Computed values

With r2SCAN+rVV10, we obtain for In15YN16 (I-43m) a cell volume per atom of 16 Å³/atom. Calculations on InScF6 (R-3) with r2SCAN0 yield a cell volume per atom of 16 Å³/atom. With r2SCAN, we obtain for SnTa2O6 (C2) a cell volume per atom of 14 Å³/atom. Experimentally, SnTa2O6 (Cc) has a volume of 12.85 Å³/atom (diffraction). With r2SCAN, we obtain for Mg4CaSr6O5N4 (R-3m) a cell volume per atom of 15 Å³/atom. With r2SCAN, we obtain for Ga4Zn3N6 (P6_3mc) a cell volume per atom of 11 Å³/atom. With r2SCAN, we obtain for TiSi (I41/amd) a cell volume per atom of 15 Å³/atom. Calculations on SnRu3Zr4La (P4/nmm) with r2SCAN yield a cell volume per atom of 21 Å³/atom. With HSE06, we obtain for Ga2ZnHgLiNaS6 (C2) a cell volume per atom of 22 Å³/atom. With PBEsol, we obtain for Ti7C6 (R-3) a cell volume per atom of 11 Å³/atom. Calculations on NaZr7Al6C10Bi2 (P-3m1) with r2SCAN yield a cell volume per atom of 14 Å³/atom. Calculations on WSc2O6 (P2/c) with r2SCAN+U yield a cell volume per atom of 11 Å³/atom. Calculations on TaAlBa2O6 (Fm-3m) with r2SCAN yield a cell volume per atom of 13 Å³/atom.